Calculated properties

Compound & Symmetry & Case & experiment & Functional & Remark & Atomic volume [Å³/atom] \\
\hline
MoWN2 & P3m1 & (0001) in-plane biaxial strain of -0.75% & - & DFT (LDA) & - & 9.7 \\
Co6ZrGe3Si3 & P-6m2 & - & - & SevenNet-0 (machine-learned potential) & - & 12.8 \\
Ga2PAs & Cm & - & - & DFT-PBE & - & 22.2 \\
PbYPS & P4/mmm & (001) in-plane biaxial strain of -4.5% & - & RPBE & - & 23.6 \\
MnCaSi & P4/nmm & +1.5% [001] uniaxial strain & unstrained MnCaSi (P4/nmm): volume = 20.82 Å³/atom (diffraction) & MACE-MPA-0 (machine-learned potential) & doubtful: it relaxed to a cell whose proportions differ from the given one's by over 8% & 20.9 \\
AlInP2 & P-4m2 & -1% [001] uniaxial strain & - & DFT-PBEsol & - & 22.7 \\
RuFe2Ni & P4/mmm & +2% uniaxial strain along [001] & - & DFT-PBEsol & - & 11.6 \\
Sn2TiGeS4Se4 & C2 & - & - & DFT-PBEsol & - & 26.9 \\